Simulation summary

| compound | space group | system | method | result | measured |
|---|---|---|---|---|---|
| MoSeTe | Pmn21 | sheet, 2 layers | HSEsol | calculated smallest direct gap 0.348 eV | - |
| Br5 Cl1 Cr2 | - | two-dimensional crystal | PBEsol | largest spin moment on one atom 2.885 μB | - |
| Hg1 Mg4 Te5 | I-4 | (100) surface, film 10.2 angstroms in thickness | PBEsol | surface energy 0.5 J/m² | - |
| sinoite (Si2N2O) | - | (110) surface, film 18.9 angstroms in thickness | SCAN | electron affinity 2.8 eV | - |
| NbWS2Se2 | P3m1 | neutral S-on-W antisite, 24-atom cell, from the pure elements | PBE+D3(BJ) | defect formation energy 5.2 eV | - |
| N1 Na1 O2 | Imm2 | (100) surface, film 7.1 angstroms in thickness | PBE+D2 | ionization potential 5.5 eV | - |
| Ga1 Sb1 | I-4m2 | (100) surface, film 13.9 angstroms in thickness | r2SCAN | calculated band gap 0.0 eV | bulk Ga1 Sb1 (phase not stated): band gap = 0.7 eV (direct, Γ15v-Γ1c transition) |
| B1 N1 | P-6m2 | two-dimensional crystal, 1 monolayer | revPBE | calculated band gap 4.6 eV | B1 N1 (P-6m2): optical gap = 5.83 eV (film, 1 layer, UV-vis absorption) |